DFT results

Crystal, Space group, System, Functional, Remark, Result, experiment
tetragonal CoNiSi₂, P4mm, -, LDA (VWN), -, average DOS within approximately ±0.2 eV of the Fermi level 0.459 states/eV per atom; mean carrier speed at the Fermi energy 3.422 10⁵ m/s, -
HfSe2, -, "sheet, +1.6% uniaxial strain in its plane, at right angles to a shortest lattice vector", LDA, -, EA 5.24 eV, -
K2SbNbO6, Pmm2, -1% biaxial strain in the (100) plane, GGA-PBEsol, -, atomic volume 12.4 Å^3/atom, -
Ru3Ir2NiCu2, C222, -, GGA-PBE, -, average DOS within approximately ±0.2 eV of the Fermi level 1.186 states/eV per atom, -
rhombohedral PbCdSSe, R3m, P = 4 GPa, vdW-DF-C09, -, effective mass of electrons 0.21 m_0, -
cubic yttrium trifluoride, Pm-3m, -, GGA-PBE, without LO-TO splitting, highest-frequency Γ mode without LO–TO splitting 406 1/cm, "YF3 (Pnma): highest zone-centre phonon = 514 cm⁻¹ (295 K, polarized Raman)"
rhombohedral Cd₃ZnS₃Se, R3m, -, GGA-PBEsol, doubtful, mean high-frequency relative permittivity 6.740, -
β-Fe₂PO₅, -, "+1.6% [001] uniaxial strain, lateral dimensions fixed", r²SCAN, -, computed band gap 0.00 eV, -
monoclinic HfWO₅, Pm, biaxially strained by -0.75% in the (100) plane, GGA-PBE, -, lattice parameter a 3.926 angstrom; cell parameter along the b axis 3.797 angstrom; lattice constant c 6.608 angstrom; ρ_calc 7.549 g/cm3; average distance from each atom to its closest neighbor 1.901 angstrom; smallest first-neighbour distance of oxygen 1.802 angstrom, -
tetragonal BaCaTi₂O₆, P4mm, -, rigid-ion Morse (force field), doubtful: it relaxed to a cell whose proportions differ from the given one's by over 8%, K0 169 GPa, -
monoclinic Ir₂PtPdSi₄, Pm, biaxially strained by -2.4% in the (001) plane, GGA-PBEsol, -, computed band gap 0.00 eV, -
B2 BeCo, -, -, PET-OMat-S (machine-learned potential), -, atomic volume 8.7 Å^3/atom, volume = 8.85 Å³/atom (diffraction)
orthorhombic Zr₃Ta₃Ga₄, Amm2, -, rev-vdW-DF2, doubtful: it includes the strain energy of another functional's geometry, formation energy from the elements -0.37 eV per atom, -
orthorhombic Li₄CaB₂O₆, Pnnm, "biaxially strained by +3% in the (100) plane, cell otherwise fixed", HSE06@PBE, -, computed band gap 6.15 eV, -
trigonal TaMoN₂, P3m1, -, SevenNet-l3i5 (machine-learned potential), -, min. optical phonon freq. at Γ (imag. as negative) 70.53 1/cm, -
ordered AlSe₀.₅S₀.₅, -, atomically thin sheet, WC, -, computed band gap 1.99 eV, -
hexagonal CaMnN₂, P6₃/mmc, -, GGA-PBE, -, net magnetic moment μ 0.74 μ_B/atom, -
B2 CoFe, Pm-3m, biaxially strained by -1% in the (001) plane, GGA-PBEsol, -, atomic volume 10.9 Å^3/atom, unstrained CoFe (Pm-3m): volume = 11.66 Å³/atom (diffraction)
trigonal WMo₃S₄Se₄, P3m1, -, HSE06@PBE, -, computed Eg (direct) 1.846 eV, -
rhombohedral lithium bismuthate, R-3c, -, GGA-PBE, doubtful, directionally averaged hole effective mass (harmonic mean) 3.073 m_0, -
orthorhombic ScVW, Imma, -, PET-OMat-S (machine-learned potential), -, min. optical phonon freq. at Γ (imag. as negative) 72.24 1/cm, -
FeB-type titanium monosilicide, Pnma, biaxially strained by -2.25% in the (001) plane, GGA-PBE, -, average DOS within approximately ±0.2 eV of the Fermi level 0.318 states/eV per atom; energy difference ΔE with respect to the unstrained lattice 16.38 meV per atom; mean in-plane normal stress in the tension-positive convention -7.827 GPa, -
willemite-II silicon nitride, -, -, r2SCAN+rVV10, -, effective mass of electrons 0.61 m_0, "Si3N4 (amorphous): electron mass = 0.5 m_e (film, approximate value)"
rhombohedral zinc germanium nitride, R3m, -, PET-OMAD-S+D3(BJ) (machine-learned potential), without LO-TO splitting, highest-frequency Γ mode without LO–TO splitting 781 1/cm, "ZnGeN2 (Pna21): highest zone-centre phonon = 785.9 cm⁻¹ (single crystal, polarized micro-Raman)"
monoclinic Ru₃NiSi₄, Pm, -, PBEsol+SOC, -, computed band gap 0.00 eV, -
In2AlPSb2, Cm, -, SevenNet-0 (machine-learned potential), -, atomic volume 30.9 Å^3/atom, -
trigonal ordered Ga₀.₈₇₅Al₀.₁₂₅N, P3m1, -, GGA-PBE, doubtful: it includes the strain energy of another functional's geometry, formation energy from the elements -0.60 eV per atom, -
monoclinic GeSi₂O₆, C2, biaxially strained by -2.25% in the (100) plane, HSE06@PBE, -, computed band gap 6.32 eV, -
cubic gallium(III) arsenide, -, biaxially strained by +3% in the (001) plane, SCAN, -, min. optical phonon freq. at Γ (imag. as negative) 256.9 1/cm, -
monoclinic ordered Zr₀.₄Ti₀.₆N, C2/m, [001] axis strained uniaxially by -1.2%, SevenNet-l3i5 (machine-learned potential), -, energy difference ΔE with respect to the unstrained lattice 1.410 meV per atom; stress along the uniaxial loading direction (positive for tension) -3.492 GPa, -
orthorhombic tantalum(V) oxide, Cmmm, [010] axis strained uniaxially by +2%, PBE0+D3(BJ), -, computed Eg (direct) 5.002 eV, "unstrained Ta2O5 (Amm2): band gap = 4.0 eV (powder, diffuse reflectance)"
tetragonal BaNdV₂O₅, P4/mmm, -, r2SCAN+rVV10, doubtful, net magnetic moment μ 0.71 μ_B/atom, -